First-principles data

formula	space group	theory	result	experiment
Sr2Sn	Pnma	HSE06	volume 38.4 Å³ per atom	volume 37.94 Å³/atom (diffraction)
(PH₂Cl)(PCl₃)(POCl₃)·H₂O	P1, #1	r2SCAN+D4	net magnetic moment 0.00 μB per atom	-
PaRuSb	F4̄3m, #216	r²SCAN	volume 23.4 Å³ per atom	-
Sn₃WO₆	R3m, #160	r²SCAN	net magnetic moment 0.00 μB per atom	-
Cs₄ZnP₂	R3̄m, #166	PBE	net magnetic moment 0.00 μB per atom	-
Eu₅Nb₄TcO₂₀	C2/c, #15	r²SCAN	density 6.57 g/cm³; energy above competing phases -18 meV/atom; cohesive energy 6.33 eV/atom; states at Fermi level 0.60 per eV per atom	-
CsKNb2Se6	Cm	HSE06	calculated band gap 0.29 eV	-
K₂NaIrF₆	Fm3̄m, #225	r²SCAN	volume 14.7 Å³ per atom	-
KYS₂	R3m, #160	HSE06	volume 26.1 Å³ per atom	KYS2 (R-3m): volume 25.54 Å³/atom (293 K, diffraction)
YNiMn₂O₆	Pc, #7	r²SCAN	density 5.77 g/cm³; states at Fermi level 0.14 per eV per atom	-
LiMnO₂	I4₁/amd, #141	r2SCAN+U+rVV10	volume 8.8 Å³ per atom	LiMnO2 (Pmmn): volume 9.23 Å³/atom (diffraction)
K₂AuAlAs₂	P4₂/m, #84	r²SCAN	net magnetic moment 0.00 μB per atom	-
CsCu₃Se₂	C2/c, #15	HSE06	volume 32.6 Å³ per atom	-
K2NaAlH6	Fm-3m	G0W0 with the Bethe-Salpeter equation (from r2SCAN)	energy of the lowest direct exciton by G0W0 and the Bethe-Salpeter equation 4.98 eV; calculated binding energy of the exciton that the optical gap counts 0.63 eV	-
MgBe2Se3	Cc	r²SCAN	volume 19.9 Å³ per atom	-
P₃N₃Br₈Cl₂	Cm, #8	r2SCAN+D4	formation energy -0.31 eV per atom	-